Simulation summary

Q: What does EAM (force field) give for AgMo3 (space group Pm-3m)?
A: The shear modulus (Hill average) is 47.52 GPa, the Young's modulus (Hill average) is 129.2 GPa, the elastic constant C11 is 190.1 GPa, the elastic constant C12 is 135.3 GPa, the elastic constant C44 is 68.73 GPa and the Poisson's ratio (Hill average) is 0.360.

Q: What does PBEsol give for rock-salt CaSe ((001) plane strained biaxially by +2.4%)?
A: The shear modulus (Hill average) is 31.84 GPa, the Young's modulus (Hill average) is 76.98 GPa, the energy relative to the unstrained cell is 10.20 meV/atom, the mean in-plane stress, positive in tension is 2.736 GPa and the Poisson's ratio (Hill average) is 0.209.

Q: What does PBEsol give for rock-salt CsF (space group Fm-3m) (P = 4 GPa)?
A: The hole mass (harmonic mean over directions) is 1.486 m_e.

Task: estimate the LDA (VWN) result for zinc-blende ZnS (space group F-43m).
Answer: calculated smallest direct gap 1.981 eV
Experiment gives ZnS (F-43m) a band gap of 3.6 eV (β, 0 K).

Q: What does rev-vdW-DF2 give for 2H-MoSSe (space group P63mc) ((0001) plane strained biaxially by -1%)?
A: The lattice constant a is 3.201 Å, the lattice constant c is 12.70 Å, the density is 6.099 g/cm³, the mean distance to the nearest neighbour is 2.449 Å, the shortest distance from Se to its first shell of neighbours is 2.530 Å and the longest distance from Se to its first shell of neighbours is 2.530 Å.

Q: What does HSE06@PBE give for KLaTe2 (space group R-3m)?
A: The calculated smallest direct gap is 2.824 eV.

Task: estimate the LDA result for cubic BaF2 (uniaxial [110] strain of +3%).
Answer: energy relative to the unstrained cell 3.541 meV/atom and uniaxial stress, positive in tension 2.233 GPa

Q: What does r2SCAN give for NaBi (space group P4/mmm)?
A: The mean Fermi velocity is 11.08 10⁵ m/s.

Task: estimate the PET-MAD-S 1.6 (machine-learned potential) result for WTiC2 (space group Pmm2).
Answer: lowest optical phonon at the zone centre (negative if imaginary) 191.2 cm⁻¹

Task: estimate the PET-OMat-S (machine-learned potential) result for fluorite-type SrCl2 (space group Fm-3m) (-4.5% uniaxial strain along [111]).
Answer: mean lattice thermal conductivity at 300 K 1.770 W/(m K), lattice thermal conductivity across the c axis at 300 K 1.664 W/(m K), lattice thermal conductivity along the c axis at 300 K 1.982 W/(m K) and mean lattice thermal conductivity at 300 K with a single isotope of each element 1.777 W/(m K)
As measured, unstrained SrCl2 (Fm-3m) has a thermal conductivity of 2.11 W/(m K) (ceramic, 300 K, hot-pressed, impure, corrected for 3 vol% TiO2 opacifier) and a thermal conductivity of 2.3 W/(m K) (300 K).

Task: estimate the PBE result for rock-salt NaH (remark: without LO-TO splitting).
Answer: top optical phonon 495 cm-1
As measured, it has a highest zone-centre phonon of 500.3 cm⁻¹ (powder, zone-centre TO phonon).

Task: estimate the PBEsol result for Cu3Au-type PtCu3.
Answer: longitudinal speed of sound in a polycrystal 4.678 km/s, transverse speed of sound in a polycrystal 2.184 km/s and elastic Debye temperature 317.2 K

Task: estimate the SevenNet-0 (machine-learned potential) result for TlMgBi (space group P4/nmm) (remark: doubtful: it relaxed to a cell whose proportions differ from the given one's by over 8%; without LO-TO splitting).
Answer: top optical phonon 175 cm-1

Q: What does SevenNet-0 (machine-learned potential) give for TiMo2CN2 (space group P-6m2) (remark: without LO-TO splitting)?
A: The top optical phonon is 589 cm-1.

Task: estimate the r2SCAN result for TaAl (space group P4/mmm).
Answer: resistivity times mean free path, ρλ (in the basal plane) 14.80 10⁻¹⁶ Ω m² and resistivity times mean free path, ρλ (along c) 8.849 10⁻¹⁶ Ω m²

Q: What does GW (G0W0 from LDA) give for rock-salt CaS (space group Fm-3m) (at 2 GPa)?
A: The calculated band gap is 4.03 eV.
In the lab, CaS (Fm-3m) at ambient pressure shows a band gap of 4.4 eV.